* NiMoSi (F-43m, cubic): GGA-PBE mean atomic volume 15 Å^3/atom
* ZrGeSi4O12 (C222): MACE-MPA-0+D3(BJ) (machine-learned potential) mean atomic volume 16 Å^3/atom
* V2TiTaSi8 (C222, orthorhombic): GGA-PBE mean atomic volume 14 Å^3/atom
* TiO2 (titanium dioxide) (Pnma, orthorhombic): GGA-PBEsol mean atomic volume 17 Å^3/atom [observed: TiO2 (P42/mnm): volume = 10.40 Å³/atom (diffraction)]
* AlZr3Hf4 (P-6m2, hexagonal): SevenNet-0 (machine-learned potential) mean atomic volume 22 Å^3/atom
* NbHfO4 (P-4m2, tetragonal): MACE-MPA-0 (machine-learned potential) mean atomic volume 11 Å^3/atom
* Hf3Ge2 (P4/mbm, tetragonal): GGA-PBEsol mean atomic volume 18 Å^3/atom
* TlYMg (P-62m, hexagonal): MACE-MPA-0 (machine-learned potential) mean atomic volume 26 Å^3/atom [observed: volume = 24.92 Å³/atom (diffraction)]